Zn3CdMg2Te6 (space group #156) was studied in GGA-PBEsol, where its volume equals 31 Å³ per atom.
In the lab, unstrained CoFe (Pm-3m) shows a volume of 11.66 Å³/atom (diffraction). Within MEAM (force field), B2 CoFe (space group Pm-3m) (-2% uniaxial strain along [110]) is found to have a volume of 12 Å³ per atom.
Within PET-OMAD-S (machine-learned potential), Sn3Ge3N8 (space group #5) (-0.5% uniaxial strain along [100]) is found to have a volume of 13 Å³ per atom.
InScN2 (space group #166) (at 4 GPa) was studied in rev-vdW-DF2, where its volume equals 12 Å³ per atom.